Simulation summary

At the DFT-PBEsol level, TiTa2V5C4 [P3m1] (-1.5% biaxial strain in the (0001) plane) shows a lattice parameter a of 2.906 Å, a cell parameter along the c axis of 18.69 Å, a ρ of 8.655 g cm⁻³, an avg. NN distance rNN of 2.039 Å, a shortest Ti–neighbor distance in the first coordination shell of 2.094 Å and a longest Ti bond length in the first coordination shell of 2.094 Å.
At the MACE-MPA-0 (machine-learned potential) level, Cd2In3GaO8 [R-3m] (+0.8% biaxial strain in the (0001) plane) shows an atomic volume of 13.9 A^3/atom.
In the lab, HfO2 (monoclinic, P21/c) shows a band gap of 6.0 eV (approximate). According to GW (G0W0@PBEsol), anatase HfO2 has a calculated Eg of 6.45 eV.
According to rev-vdW-DF2, RuO4 [C2/c] has an atomic volume of 15.3 A^3/atom.
At the GFN1-xTB (tight binding) level, a sheet of W2MoS6 (+0.5% biaxial strain in its plane) shows a calculated Eg of 1.72 eV.
According to DFT-PBEsol, InGaPAs [R3m] has a formation energy from the elements of -0.26 eV atom⁻¹.
According to mBJ, CsRbCd2F6 [Fm-3m] (-2% uniaxial strain along [111]) has an electron band mass of 0.55 m0.
When SrCoO3 (cubic perovskite, Pm-3m) is measured, the ordered moment is 2.5 μB (single crystal, for Co, high-pressure synthesis). According to DFT-PBEsol, cubic perovskite SrCoO3 [Pm-3m] (+1% biaxial strain in the (001) plane, other dimensions held) has a density of electronic states g(E) within roughly 0.2 eV on either side of the Fermi level of 0.676 states/eV per atom, a degree of spin polarisation around EF of -74.46 %, a maximum local spin moment of 1.791 μ_B, an energy relative to the unstrained structure of 2.286 meV atom⁻¹ and a half-trace of the in-plane stress tensor (compression negative) of 3.663 GPa.
According to PBE0@PBE, Zn2SnSiO6 [R3] (+3.38% shear strain between [0001] and [1-100]) has a calculated direct gap Eg,dir of 4.356 eV.
At the PET-OMat-S (machine-learned potential) level, KMnH3 [Pm-3m] shows a lowest Γ-point phonon frequency excluding acoustic modes (imaginary reported as negative) of 165.3 cm⁻¹.
At the GFN1-xTB (tight binding) level, Ge3Si [R3m] shows an atomic volume of 23.7 A^3/atom.
According to DFT-PBE, ScMn5Sn2C2 [I4/mmm] (-0.75% biaxial strain in the (110) plane) (remark: doubtful) has a density of electronic states g(E) within roughly 0.2 eV on either side of the Fermi level of 0.778 states/eV per atom.
In the lab, unstrained YAlO3 (P63/mmc) shows a volume of 12.34 Å³/atom (diffraction). At the MACE-MPA-0 (machine-learned potential) level, YAlO3 [R-3c] (+0.5% biaxial strain in the (0001) plane) shows an atomic volume of 10.5 A^3/atom.
At the SCAN level, Mg2TiGeO6 [R3] (-0.8% uniaxial strain along [0001]) shows a calculated direct gap Eg,dir of 3.771 eV.
At the SevenNet-0 (machine-learned potential) level, TaTiW2 [Pmmm] shows a formation energy from the elements of -0.19 eV atom⁻¹.
According to PET-OMAD-S (machine-learned potential), LuNbSi2 [Pmc2_1] has an atomic volume of 16.8 A^3/atom.